DFT results

- K2PbO3 (Cmc21): HSE06@PBE theoretical band gap 2.65 eV
- ScAuBr4 (C2/m, No. 12): HSEsol theoretical smallest direct gap 1.852 eV
- GeSn2N4 (Pm, No. 6): DFT (PBE) volume 15.4 Å³ per atom
- ordered In0.5Ga0.5S (P-6m2, No. 187), at the lattice parameters of InGaSe2: MACE-MPA-0+D3(BJ) (machine-learned potential) elastic constant C44 9.07 GPa
- spinel Sc2ZnO4: DFT-LDA lowest optical phonon at the zone centre (negative if imaginary) 109.8 cm⁻¹, mean electronic relative permittivity 4.566, long-wavelength refractive index (mean over directions) 2.137, birefringence (extraordinary less ordinary index) 0.000
- Ti5NbC3N3 (Cm), -2.4% uniaxial strain along [100]: DFT (PBEsol) density of states within about 0.4 eV of the Fermi level 0.330 states/eV per atom, energy relative to the unstrained cell 8.392 meV/atom, uniaxial stress, positive in tension -11.05 GPa
- Ag3In4Sn (Pm), +2% uniaxial strain along [001]: DFT-LDA density of states within about 0.2 eV of the Fermi level 0.354 states/eV per atom, uniaxial stress, positive in tension 0.611 GPa
- ordered Sn0.1Si0.4Ge0.5 (R3m, No. 160), uniaxial strain ∥ [0001]: +1.6%: GFN1-xTB (tight binding) (remark: doubtful: so small a gap may close between the k-points) theoretical band gap 0.02 eV
- Cd2Fe6CN (P4/mmm, No. 123): DFT (PBE) density of states within about 0.2 eV of the Fermi level 1.017 states/eV per atom, spin polarisation near the Fermi level -62.16 %, largest spin moment on one atom 2.228 μB
- ordered GaTe0.5Se0.5 (R3m, No. 160), uniaxial strain ∥ [1-100]: +0.75%: PBE+D3(BJ) lattice constant a 3.959 Å, lattice constant c 24.25 Å, density 5.261 g/cm³, mean distance to the nearest neighbour 2.513 Å, shortest distance from Te to its first shell of neighbours 2.637 Å, longest distance from Te to its first shell of neighbours 2.641 Å
- zincblende aluminum arsenide (F-43m, No. 216): DFT (PBE) lattice constant a 5.732 Å, density 3.594 g/cm³, mean distance to the nearest neighbour 2.482 Å, shortest distance from Al to another atom 2.482 Å [experiment: a = 5.662 Å (cubic), density 3.76 g/cm³ (cubic, 300 K)]
- CoRu2Hf3As3 (Amm2, No. 38), under biaxial strain of -0.75% in the (001) plane: DFT (PBE) density of states within about 0.2 eV of the Fermi level 0.565 states/eV per atom, energy relative to the unstrained cell 1.995 meV/atom, mean in-plane stress, positive in tension -2.405 GPa
- VWO4 (Cmmm, No. 65), magnetic ordering: ferromagnetic: vdW-DF2 energy of formation -2.53 eV per atom
- YCl3 (yttrium chloride) (P6_3/m, No. 176), uniaxial strain ∥ [0001]: -0.8%: r2SCAN meta-GGA mean electron mass 1.28 electron masses
- HfNb5CN5 (P3m1), at 12 GPa: DFT-LDA density of states within about 0.4 eV of the Fermi level 0.397 states/eV per atom
- W4NbGe3Si7 (Cm, No. 8): DFT (PBEsol) lattice constant a 20.02 Å, lattice constant b 4.586 Å, lattice constant c 4.607 Å, density 9.818 g/cm³, mean distance to the nearest neighbour 2.615 Å, β of the conventional cell 96.37 °
- SnTe, sheet, -0.75% uniaxial strain in its plane, at right angles to a shortest lattice vector: PET-OMat-S (machine-learned potential) energy relative to the unstrained cell 0.225 meV/atom, uniaxial stress, positive in tension -0.181 N/m
- Sr4Bi3 (I-43d), -1.2% uniaxial strain along [111]: DFT (PBE) energy relative to the unstrained cell 0.434 meV/atom, uniaxial stress, positive in tension -0.327 GPa
- CrV2SrO7 (Pmmn, No. 59): PBE+U lattice constant a 5.363 Å, lattice constant b 10.68 Å, lattice constant c 5.523 Å
- BaCoCrF7 (C2/c): PBE+U energy of formation -3.19 eV per atom
- tetradymite-type Bi2SeTe2: GFN1-xTB (tight binding) energy relative to the Cm structure -10.83 meV/atom
- Zr2NbRu3Si3 (Amm2), -1% uniaxial strain along [010]: PET-OMAD-S (machine-learned potential) volume 15.1 Å³ per atom
- Mg4ZnSb (R-3m): PET-OMAD-S (machine-learned potential) elastic constant C44 28.87 GPa, Poisson's ratio (Hill average) 0.251, longitudinal speed of sound in a polycrystal 4.682 km/s, transverse speed of sound in a polycrystal 2.699 km/s, elastic Debye temperature 310.4 K
- WGeSi (I4mm), +1.5% biaxial strain in the (100) plane: DFT (PBEsol) volume 14.5 Å³ per atom
- ordered Sn0.125Si0.875C (P3m1, No. 156), under +3% shear between [0001] and [1-100]: DFT (PBE) energy relative to the unstrained cell 4.252 meV/atom, shear stress 4.057 GPa
- CsCl-type iron monoaluminide: SevenNet-l3i5 (machine-learned potential) volume 11.8 Å³ per atom [experiment: volume 12.32 Å³/atom (diffraction)]
- EuO (Fm-3m), +0.5% uniaxial strain along [111]: PBE+U largest spin moment on one atom 6.847 μB [experiment: unstrained EuO (rock salt, Fm-3m): ordered moment 6.9 μB (for Eu)]
- ZnPtCa2 (Amm2, No. 38), uniaxial strain ∥ [010]: +1.6%: DFT (PBE) longest distance from Zn to its first shell of neighbours 2.565 Å, mean transverse strain -0.453 %
- ScInO3 (P6_3/mmc, No. 194): DFT (PBEsol) volume 12.7 Å³ per atom
- Gd2SeP (R-3m, No. 166), under biaxial strain of +0.5% in the (0001) plane: DFT (PBEsol) theoretical band gap 0.00 eV
- ordered Mg0.25Hg0.75S (Amm2, No. 38), at the lattice parameters of MgCd3S4: DFT (PBE) mean distance to the nearest neighbour 2.516 Å, mean distance from the Hg site to its 4 nearest neighbours 2.566 Å
- Al3B2P2As3 (R3m, No. 160): MACE-MPA-0 (machine-learned potential) bulk modulus 80 GPa